Computed values

- ordered InP0.6As0.4 (#8), -0.5% uniaxial strain along [001]: GFN1-xTB (tight binding) energy relative to the unstrained structure 0.147 meV/atom, tension-positive uniaxial stress -0.348 GPa
- MgZnO2 (P-6m2), -1.5% biaxial strain in the (10-10) plane: GW (G0W0 from LDA) theoretical minimum vertical band gap 4.143 eV [lab value: MgZnO2 (alloy, P63mc): band gap = 4.5 eV (film)]
- NbWTe4 (P-6m2): rev-vdW-DF2 E_f -0.21 eV per atom
- tetragonal Ta5Si3, +1% biaxial strain in the (001) plane, other dimensions held: SevenNet-l3i5 (machine-learned potential) energy relative to the unstrained structure 4.766 meV/atom, direction-averaged in-plane stress σip (positive for tension) 4.659 GPa
- KScTi2O6 (#123): r2SCAN meta-GGA mean atomic volume 11.3 Å³ per atom
- Ni2InGe (#225): DFT (PBEsol) D(E) averaged from about 0.2 eV below to about 0.2 eV above EF 0.393 states/eV per atom, average Fermi velocity 6.102 10⁵ m/s
- PdNi3Si4 (#6): PET-OMat-S (machine-learned potential) compression modulus 158 GPa
- Ti (P6/mmm): GFN1-xTB (tight binding) mean atomic volume 18.2 Å³ per atom [lab value: Ti (P63/mmc): volume = 17.66 Å³/atom (diffraction)]